With r²SCAN+D4, we obtain for SiSe (space group No. 62) a lattice thermal conductivity in its best direction at 300 K by the Boltzmann equation in r2SCAN of 7.40 W/(m K). Calculations on In2MgGeN4 (space group No. 121) with DFT-r2SCAN yield a lattice thermal conductivity in its best direction at 300 K by the Boltzmann equation in r2SCAN of 63.94 W/(m K). With DFT-r2SCAN, we obtain for GaAsO4 (space group P21/c) a lattice thermal conductivity in its best direction at 300 K by the Boltzmann equation in r2SCAN of 29.38 W/(m K). With DFT-r2SCAN, we obtain for SmBS3 (space group No. 33) a lattice thermal conductivity in its best direction at 300 K by the Boltzmann equation in r2SCAN of 2.09 W/(m K). With DFT-r2SCAN, we obtain for Ca2P2Se6 (space group P21/c) a lattice thermal conductivity in its best direction at 300 K by the Boltzmann equation in r2SCAN of 0.99 W/(m K). With DFT-r2SCAN, we obtain for Mg2OSe (space group Pmmn) a lattice thermal conductivity in its best direction at 300 K by the Boltzmann equation in r2SCAN of 11.10 W/(m K) and a rise in the lattice thermal conductivity in r2SCAN at 300 K with one isotope of each element of 3.03 %. With DFT-r2SCAN, we obtain for MgAl2GeN4 (space group Pmn21) (temperature: 300) a lattice thermal conductivity in its best direction at 300 K by the Boltzmann equation in r2SCAN of 94.17 W/(m K), a mean lattice thermal conductivity with one isotope of each element at 300 K by the Boltzmann equation in r2SCAN of 98.87 W/(m K), a share of the heat-carrying phonons' scattering that is by four-phonon collisions at 300 K by the Boltzmann equation in r2SCAN of 1.6 %, a free path beyond which half of the heat is carried at 300 K by the Boltzmann equation in r2SCAN of 355.6 nm, a lattice thermal conductivity along a at 300 K by the Boltzmann equation in r2SCAN of 94.17 W/(m K) and a lattice thermal conductivity along b at 300 K by the Boltzmann equation in r2SCAN of 82.98 W/(m K). With DFT-r2SCAN, we obtain for Ga2ZnO4 spinel (temperature: 300) a lattice thermal conductivity in its best direction at 300 K by the Boltzmann equation in r2SCAN of 23.80 W/(m K), a mean lattice thermal conductivity with one isotope of each element at 300 K by the Boltzmann equation in r2SCAN of 24.18 W/(m K), a share of the heat-carrying phonons' scattering that is by four-phonon collisions at 300 K by the Boltzmann equation in r2SCAN of 4.1 %, a free path beyond which half of the heat is carried at 300 K by the Boltzmann equation in r2SCAN of 182.6 nm, a lattice thermal conductivity along a at 300 K by the Boltzmann equation in r2SCAN of 23.80 W/(m K) and a lattice thermal conductivity along b at 300 K by the Boltzmann equation in r2SCAN of 23.80 W/(m K). Experimentally, Ga2ZnO4 (Fd-3m) has a thermal conductivity of 22.1 W/(m K) (single crystal, 295 K, laser flash diffusivity).